First-principles data

Crystal; Space group; Case; Theory; Remark; Result; experimental value
Al2SiS; I-42d; -; HSE06; -; "shear modulus (Hill average) 38.10 GPa; Young's modulus (Hill average) 97.04 GPa; elastic constant C11 102.9 GPa; elastic constant C12 58.44 GPa; elastic constant C13 52.10 GPa; elastic constant C33 111.3 GPa"; -
monoclinic ordered Ga₁.₅Al₁.₅NP₂; #6; Pb_Ga (next to 3 N), 1 in 6; r2SCAN; -; "calculated widest gap near the Fermi level 0.368 eV; calculated gap between filled and empty levels 0.000 eV"; -
(10-10) rhombohedral V₃W₃Ge₂ surface; #155; 5.9 Å film; PBEsol; -; density of states within about 0.2 eV of the Fermi level 1.044 states/eV per atom; -
BeCd4SSe4; R3m; (11-20) surface, 8.2 Å film; r2SCAN; -; calculated smallest direct gap 2.030 eV; -
tetragonal Mg₁₄InBi; #123; V_Mg[0] (site 1 of 5), 32-atom cell, from the pure elements; PET-OMAD-S (machine-learned potential); -; formation energy 0.79 eV; -
tetragonal VPd₉Sn₂; #123; In_Sn, 1 in 4; MS-PBEl; -; "density of states within about 0.4 eV of the Fermi level 0.562 states/eV per atom; spin polarisation near the Fermi level 22.09 %; largest spin moment on one atom 1.451 μB"; -
URu2Si2; I4/mmm; -; HISS; not the ground state; calculated band gap 0.00 eV; band gap = 0 eV (a metal, no gap)
thortveitite-type Sc₂Si₂O₇; -; -; LDA; -; "calculated widest gap near the Fermi level 4.287 eV; calculated gap between filled and empty levels 4.287 eV"; -
orthorhombic BaSn₂Te₃; #26; Sn_Te[0] (next to 2 Ba and 4 Sn), 24-atom cell, from the pure elements; MS1; doubtful: it includes the strain energy of another functional's geometry; formation energy 2.04 eV; -
(1 0 1) tetragonal MgZrN₂ surface; #141; 12.0 Å film; r2SCAN; -; "mean distance to the nearest neighbour 2.131 Å; distance between the film's outermost nuclei 10.76 Å; shortest distance between two atoms 2.060 Å"; -
trigonal Bi₃Te₂S; #164; Ni_Bi (next to 3 S), 1 in 18; HSEsol; doubtful: the moment doesn't fit the electron count, so bands are partly filled on this k-mesh; "calculated widest gap near the Fermi level 0.266 eV; calculated gap between filled and empty levels 0.000 eV; net spin moment of the cell 1.5 μB; largest spin moment on one atom 1.504 μB"; -
tetragonal HfGaS; #129; Sᵢ[0], 48-atom cell, from the pure elements; PET-OMat-S (machine-learned potential); -; formation energy 1.70 eV; -
cubic Cs₂TlMnCl₆; #225; -; SevenNet-l3i5 (machine-learned potential); -; "shear modulus (Hill average) 7.92 GPa; Young's modulus (Hill average) 21.17 GPa; elastic constant C11 41.99 GPa; elastic constant C12 11.33 GPa; elastic constant C44 4.92 GPa; Poisson's ratio (Hill average) 0.336"; -
tetragonal Sr₂CoO₂Cl₂; #139; Hᵢ[0], 35-atom cell; r2SCAN; -; "density of states within about 0.4 eV of the Fermi level 0.132 states/eV per atom; spin polarisation near the Fermi level -59.51 %; net spin moment of the cell 13.11 μB; largest spin moment on one atom 2.340 μB"; -
Co3Pt2Pd2Ni; P-4m2; In substituting for Pd, 1 in 8; r2SCAN; -; "density of states within about 0.4 eV of the Fermi level 0.830 states/eV per atom; spin polarisation near the Fermi level -65.90 %; net spin moment of the cell 33.1 μB; largest spin moment on one atom 2.202 μB"; -
VPtGa; I4mm; -; HISS; -; calculated band gap 0.00 eV; -
(11-20) trigonal VWAl surface; #156; 8.7 Å film; PBEsol; -; work function 4.62 eV; -
tetragonal Al; #139; Ir_Al, 6.25% Ir; PBEsol; -; "lattice constant a 2.805 Å; lattice constant c 3.967 Å; mean distance from the doped site to its 12 nearest neighbours 2.775 Å; change in volume per atom -3.485 %"; -
SrYLuF8; C2; -; HSE06; -; "median energy of the optical transitions 15.24 eV; energy of mixing from SrY2F8 and SrLu2F8 in the C2/m structure 0.228 meV/atom"; -
orthorhombic ordered CdSe₀.₄Te₀.₆; #44; -; vdW-DF2; -; calculated smallest direct gap 0.215 eV; -
(0 1 0) monoclinic Sr₂ZnNBi surface; #11; 4.2 Å film; HISS; -; calculated band gap 0.97 eV; -
monoclinic ordered LaTa₀.₅Nb₀.₅O₄; #3; Zr_La (site 1 of 2), 1 in 4; r2SCAN; -; "net spin moment of the cell 1 μB; largest spin moment on one atom 0.709 μB"; -
trigonal NiCu₃Al₂; #156; Si_Al (site 3 of 4), 25% Si; PBEsol+DMFT; -; "largest lasting moment of a d shell in the paramagnet 0.307 μB; largest instantaneous moment of a d shell 1.019 μB"; -
cubic TaCoGe; #216; Ir_Co, 1 in 8; SevenNet-l3i5 (machine-learned potential); -; substitution energy -0.70 eV; -
monoclinic Sc₅GaN₆; #12; -; HSE06; -; calculated band gap 1.50 eV; -
monoclinic CaAg₆In₆; #12; Cᵢ[0], 26-atom cell; HSE06; -; density of states within about 0.4 eV of the Fermi level 0.274 states/eV per atom; -
rhombohedral LaBiAl₂O₆; #146; Pb_Bi, 1 in 4; r2SCAN; -; substitution energy 1.17 eV; -
monoclinic Ca₃Cu₂Ga₉; #12; -; AM05; -; density of states within about 0.4 eV of the Fermi level 0.266 states/eV per atom; -
(0 0 1) monoclinic PtPd₆Au₂ surface; #12; 15.8 Å film; r2SCAN; -; surface energy 1.58 J/m2; -
(11-20) 211 MAX phase Ta₂AlC surface; -; 7.7 Å film; vdW-DF3-opt1; -; work function 4.06 eV; -
Ag₃Ga₂; -; (0001) film, about 11 Å thick; PBEsol; -; density of states within about 0.2 eV of the Fermi level 0.275 states/eV per atom; -
monoclinic ordered In₀.₃₇₅Ga₀.₁₂₅Al₀.₅Sb₀.₁₂₅As₀.₈₇₅; #6; -; HSE06; -; volume 25.6 Å³/atom; -